Comparing methods with experiment: volume

Er(OH)2Cl (P21/m)
- calculated, r²SCAN+rVV10: 11.34 Å³/atom
- calculated, vdW-DF-cx: 11.36 Å³/atom
- calculated, DFT-PBE: 12.07 Å³/atom
- measured: 11.92 Å³/atom (140 K, diffraction)

C7H8N6O2S (P-1)
- calculated, r²SCAN+rVV10: 9.85 Å³/atom
- measured: 10.57 Å³/atom (296 K, diffraction)

C10H10Cl6N2O2U (P-1)
- calculated, r²SCAN+rVV10: 14.15 Å³/atom
- measured: 14.89 Å³/atom (293 K, diffraction)

La2W2O9 (P-1)
- calculated, r²SCAN+rVV10: 13.28 Å³/atom
- calculated, MACE-MPA-0+D3(BJ) (machine-learned potential): 13.67 Å³/atom
- calculated, DFT-r2SCAN: 13.49 Å³/atom
- calculated, r²SCANh: 13.42 Å³/atom
- calculated, DFT-HSE06: 13.56 Å³/atom
- calculated, DFT-PBEsol: 13.3 Å³/atom
- measured: 13.37 Å³/atom (293 K, diffraction)

K2SrVB5O12 (P21)
- calculated, DFT-r2SCAN: 13.06 Å³/atom
- measured: 12.98 Å³/atom (296 K, diffraction)

RbAg3Se2 (C2/m)
- calculated, DFT-r2SCAN: 25.14 Å³/atom
- calculated, MACE-MPA-0 (machine-learned potential): 26.13 Å³/atom
- calculated, DFT-HSE06: 25.74 Å³/atom
- calculated, PET-OMat-S (machine-learned potential): 25.94 Å³/atom
- calculated, DFT-PBE: 25.89 Å³/atom
- calculated, r²SCAN+rVV10: 24.37 Å³/atom
- calculated, DFT-PBEsol: 23.89 Å³/atom
- measured: 24.75 Å³/atom (diffraction)

Cs2Cu2P6O18·8H2O (P-1)
- calculated, DFT-r2SCAN: 11.47 Å³/atom
- calculated, r²SCAN+U: 11.46 Å³/atom
- measured: 11.66 Å³/atom (diffraction)

NaSnN (P63mc)
- calculated, DFT-r2SCAN: 17.43 Å³/atom
- calculated, DFT-PBEsol: 17.33 Å³/atom
- calculated, PET-MAD-S 1.6+D3(BJ) (machine-learned potential): 17.03 Å³/atom
- calculated, rev-vdW-DF2: 17.61 Å³/atom
- calculated, DFT-PBE: 18.02 Å³/atom
- calculated, PET-OMat-S+D3(BJ) (machine-learned potential): 17.28 Å³/atom
- calculated, PBEsol+D3: 16.79 Å³/atom
- calculated, DFT (LDA): 16.58 Å³/atom
- measured: 17.44 Å³/atom (220 K, diffraction)

C6H8AuN3 (C2/m)
- calculated, r²SCAN+rVV10: 10.02 Å³/atom
- measured: 10.48 Å³/atom (100 K, diffraction)

corundum-type Mg4Nb2O9
- calculated, DFT-r2SCAN: 10.76 Å³/atom
- calculated, B3LYP: 10.95 Å³/atom
- calculated, HSE06+D3: 10.43 Å³/atom
- calculated, DFT-PBEsol: 10.75 Å³/atom
- calculated, r²SCAN+rVV10: 10.68 Å³/atom
- calculated, PBE0: 10.72 Å³/atom
- calculated, DFT-HSE06: 10.72 Å³/atom
- calculated, DFT-PBE: 11.07 Å³/atom
- measured: 10.79 Å³/atom (diffraction)

Rb2NiO2 (I4/mmm)
- calculated, DFT-HSE06: 23.18 Å³/atom
- calculated, r²SCAN+U: 22.59 Å³/atom
- calculated, r²SCAN50: 22.28 Å³/atom
- calculated, DFT-PBE: 23.74 Å³/atom
- calculated, DFT-PBEsol: 22.08 Å³/atom
- calculated, DFT-r2SCAN: 22.58 Å³/atom
- calculated, r²SCANh: 22.5 Å³/atom
- calculated, MACE-MPA-0 (machine-learned potential): 23.75 Å³/atom
- measured: 22.82 Å³/atom (diffraction)

Li2MnF6 (P-3m1)
- calculated, PBE+U: 10.75 Å³/atom
- calculated, DFT-PBEsol: 10.14 Å³/atom
- calculated, CHGNet 0.3.0 (machine-learned potential): 10.81 Å³/atom
- calculated, r²SCAN+U: 10.05 Å³/atom
- calculated, MACE-MPA-0 (machine-learned potential): 10.9 Å³/atom
- calculated, DFT-r2SCAN: 10.03 Å³/atom
- measured: 10.44 Å³/atom (diffraction)